Computed values

Calculations on Sc2InF7 (space group Cmmm) with PBEsol yield a mean atomic volume of 14.2 A^3/atom. With GAM, we obtain for Ta2O5 (space group Pmmn) (uniaxial strain ε = +1.5% along [010]) a mean atomic volume of 14.3 A^3/atom. When unstrained Ta2O5 (Pmmm) is measured, the volume is 12.73 Å³/atom (diffraction). With PET-OMAD-S (machine-learned potential), we obtain for VWTiRu (space group F-43m) a mean atomic volume of 14.2 A^3/atom. Calculations on GeSn2Te3 (space group C2/m) with r2SCAN yield a mean atomic volume of 30.3 A^3/atom. With r2SCAN, we obtain for ScSn2NbO6 (space group Amm2) a mean atomic volume of 14.0 A^3/atom. Calculations on TeAsI (space group P3m1) with PET-OMat-S+D3(BJ) (machine-learned potential) yield a mean atomic volume of 31.6 A^3/atom. Calculations on In3BN2P2 (space group P-4m2) (biaxial ε∥ = -1.5%, (001) plane) with r2SCAN+SOC yield a mean atomic volume of 16.5 A^3/atom. With LDA, we obtain for ZnMoO4 (space group I4_1/a) (at a pressure of 12 GPa) a mean atomic volume of 9.5 A^3/atom. As measured, ZnMoO4 (P-1) at ambient pressure has a volume of 14.27 Å³/atom (diffraction).